First-principles data

Q: What does MS-PBEl give for CuYO3 (No. 167) (+1.6% (0001) biaxial strain)?
A: The density of states within about 0.2 eV of the Fermi level is 0.243 states/eV per atom.

Task: estimate the HSE06+D3(BJ) result for C7H7ClN2O (No. 2).
Answer: theoretical smallest direct gap 3.829 eV

Q: What does PBEsol+DMFT give for 1T-NbS2 (P-3m1) (at 1.5 GPa)?
A: The theoretical band gap is 0.00 eV.
Measurements on NbS2 (2H, P63/mmc) at ambient pressure find a band gap of 0 eV (a metal, no gap).

Task: estimate the SevenNet-l3i5 (machine-learned potential) result for PdV4 (No. 69).
Answer: volume 13.8 Å³/atom

Q: What does SevenNet-l3i5 (machine-learned potential) give for NbAlMg2O6 (No. 225)?
A: The lowest optical phonon at the zone centre (negative if imaginary) is -313.8 cm⁻¹.

Task: estimate the DFT (PBEsol) result for Hf3Si3N8 (C2).
Answer: mean electron effective mass 0.63 m_e

Task: estimate the DFT (PBEsol) result for Al2YLa (No. 123).
Answer: formation energy -0.40 eV/atom

Task: estimate the DFT (r2SCAN) result for PtAg3Cu4 (Pmm2) (+1.5% biaxial strain in the (100) plane).
Answer: volume 14.3 Å³/atom

Q: What does SG4 give for Hf4Ba5O13 (No. 139) (uniaxial [001] strain of +2%, laterally clamped)?
A: The theoretical smallest direct gap is 3.776 eV.

Task: estimate the DFT (PBEsol) result for NiCoVSi3 (No. 160) (uniaxial [1-100] strain of +2.25%, laterally clamped).
Answer: energy relative to the unstrained cell 6.545 meV/atom and uniaxial stress, positive in tension 7.107 GPa

Task: estimate the Stillinger-Weber (force field) result for Hg5ZnS4TeSe (Pm) (at 2 GPa).
Answer: volume 25.2 Å³/atom

Q: What does DFT (PBEsol) give for IrSiP (No. 31) (+0.75% (010) biaxial strain)?
A: The energy relative to the unstrained cell is 1.779 meV/atom and the mean in-plane stress, positive in tension is 2.489 GPa.

Q: What does DFT (r2SCAN) give for CoRhMnGe (No. 216) ([111] axis strained uniaxially by -1%)?
A: The density of states within about 0.2 eV of the Fermi level is 0.264 states/eV per atom, the mean Fermi velocity is 6.606 10⁵ m/s, the spin polarisation near the Fermi level is 73.07 %, the largest spin moment on one atom is 3.598 μB, the orbital moment of the most magnetic element is 0.016 μB and the energy relative to the unstrained cell is 1.164 meV/atom.

Task: estimate the DFT (r2SCAN) result for Lu2TaNbN4O2 (Pm).
Answer: mean electron effective mass 1.48 m_e

Task: estimate the PBEsol+SOC result for Hf2VAl (P4/mmm) (on the lattice of Hf2VIn).
Answer: density of states within about 0.2 eV of the Fermi level 1.117 states/eV per atom, largest spin moment on one atom 0.979 μB and largest orbital moment on one atom, in size 0.099 μB

Task: estimate the HSE06+D3 result for Kr (Im-3m).
Answer: theoretical smallest direct gap 8.642 eV, median energy of the optical transitions 14.10 eV and energy relative to the hcp structure 4.10 meV/atom
In experiments on Kr (solid, Fm-3m), the band gap is 11.7 eV (from Wannier series limit, n=2 and 3 lines, optical exciton series).

Q: What does HISS give for VHfSe2Te2 (No. 8)?
A: The net magnetic moment is 0.28 μB/atom.

Task: estimate the DFT (PBEsol) result for Al5TaTi4 (No. 123) (+1.6% (001) biaxial strain).
Answer: volume 16.1 Å³/atom

Task: estimate the r2SCAN+rVV10 result for L12 FeNi3 (No. 221).
Answer: theoretical band gap 0.00 eV

Task: estimate the hybrid DFT (HSE06) result for CaCd3O4 (No. 65).
Answer: theoretical smallest direct gap 1.556 eV

Task: estimate the hybrid DFT (HSE06) result for rock-salt tantalum(IV) carbide (No. 225).
Answer: volume 11.0 Å³/atom
Measurements on it find a volume of 11.04 Å³/atom (diffraction).

Q: What does DFT (PBEsol) give for PbSn4Se5 (No. 87)?
A: The volume is 26.8 Å³/atom.

Task: estimate the PET-OMat-S (machine-learned potential) result for Al5RhNi4 (No. 123) (remark: without LO-TO splitting).
Answer: highest zone-center phonon frequency 369 cm-1

Task: estimate the rev-vdW-DF2 result for Sn2Ti2SSe7 (No. 156).
Answer: volume 23.0 Å³/atom

Q: What does hybrid DFT (HSE06) give for Cu2CaSrAs2 (No. 164)?
A: The theoretical band gap is 0.53 eV.

Q: What does SevenNet-l3i5 (machine-learned potential) give for Cd4N3 (No. 139)?
A: The bulk modulus is 75 GPa.

Task: estimate the r2SCAN0 result for CS14 (No. 166).
Answer: theoretical smallest direct gap 4.459 eV

Q: What does hybrid DFT (HSE06) give for Ni3CoBa2P8 (No. 115) (remark: doubtful: it includes the strain energy of another functional's geometry)?
A: The formation energy is -0.67 eV/atom.

Task: estimate the DFT (r2SCAN) result for Ni3Ag7 (No. 12).
Answer: volume 15.3 Å³/atom

Q: What does DFT (PBEsol) give for In2Ag6Cu3 (No. 12)?
A: The density of states within about 0.4 eV of the Fermi level is 0.289 states/eV per atom.

Task: estimate the DFT (PBEsol) result for AlCu4 (No. 87).
Answer: density of states within about 0.2 eV of the Fermi level 0.294 states/eV per atom

Task: estimate the DFT (PBEsol) result for Au5W (No. 189) (-1.2% (0001) biaxial strain).
Answer: theoretical band gap 0.00 eV